* TlF (F-43m): r²SCAN volume 27.3 Å^3/atom; vs observed: TlF (Pma2): volume 20.52 Å³/atom (diffraction)
* Ti₃HfCP₃ (R3m, no. 160), -1.5% axial strain in the [0001] direction: revPBE volume 14.9 Å^3/atom
* NaGa4 (I4/mmm), +1% uniaxial strain along [001]: PET-OMat-S (machine-learned potential) volume 20.9 Å^3/atom; vs observed: unstrained NaGa4 (I4/mmm): volume 20.17 Å³/atom (diffraction)
* rock-salt cuprous bromide: revPBE+D3(BJ) volume 18.3 Å^3/atom; vs observed: CuBr (F-43m): volume 23.03 Å³/atom (diffraction)
* YGaAl₂N₄ (P4̄2m, no. 111): r²SCAN volume 12.5 Å^3/atom
* Li₃AgCl₃Br (I4mm, no. 107), -1% axial strain in the [110] direction: PBE+D3 volume 19.2 Å^3/atom
* Na₃F₂Cl (C2/m, no. 12): GGA-PBEsol volume 15.6 Å^3/atom
* chalcopyrite copper indium disulfide (I4̄2d, no. 122): GGA-PBEsol volume 20.8 Å^3/atom; vs observed: volume 21.04 Å³/atom (diffraction)